Compound  Symmetry  Case  Method  Remark  Highest zone-center phonon frequency [cm⁻¹]  lab value
wurtzite GaSb  P63mc  -  PBE+D3  doubtful: the pseudopotential, basis or grid may have caused an error; without LO-TO splitting  231  GaSb (zinc blende, F-43m): highest zone-centre phonon 225.6 cm⁻¹ (Raman scattering)
PdCuSn2  P-3m1, trigonal  -  SevenNet-0 (machine-learned potential)  without LO-TO splitting  206  -
GaAs  -  -  PBEsol  without LO-TO splitting  263  highest zone-centre phonon 267.5 cm⁻¹ (zone-centre TO phonon)
ordered InAs0.5P0.5  P-4m2, tetragonal  +2.4% (001) biaxial strain, out-of-plane dimension fixed  r²SCAN  without LO-TO splitting  278  -
CaF2-type NiSi2  -  uniaxially strained by -2% along [111]  GFN1-xTB (tight binding)  without LO-TO splitting  207  -
CsScCl4  P42/nmc, tetragonal  -  PET-MAD-S 1.6 (machine-learned potential)  without LO-TO splitting  427  -
Ni4GeSi3  Pm  -  GFN1-xTB (tight binding)  doubtful: it relaxed to a cell whose proportions differ from the given one's by over 8%; without LO-TO splitting  297  -
ordered CdSe0.75Te0.25  P3m1, trigonal  -  PBEsol  without LO-TO splitting  191  -
Ti4SiN3  P63/mmc, hexagonal  -  PET-OMat-S (machine-learned potential)  without LO-TO splitting  575  -
AgBiPI  R3m, rhombohedral  -  MACE-MPA-0+D3(BJ) (machine-learned potential)  without LO-TO splitting  212  -
GeC  P63/mmc  at 1.5 GPa  MACE-MPA-0+D3(BJ) (machine-learned potential)  without LO-TO splitting  757  -
CsAuSe  Cmcm  +3.6% uniaxial strain along [100], other dimensions held  PBE  without LO-TO splitting  222  -
ScTaN2F2  P-4m2, tetragonal  using the YTaN2F2 cell parameters  PBE  without LO-TO splitting  556  -
KTlBr2  P-3m1, trigonal  -  r²SCAN  without LO-TO splitting  129  -
trigonal Te  -  uniaxial [0001] strain of +3.6%, laterally clamped  r²SCAN  without LO-TO splitting  138  unstrained Te (P3221): highest zone-centre phonon 141 cm⁻¹ (Raman at room temperature)
HfMnSi2  Pmn21, orthorhombic  -  PET-OMat-S (machine-learned potential)  without LO-TO splitting  426  -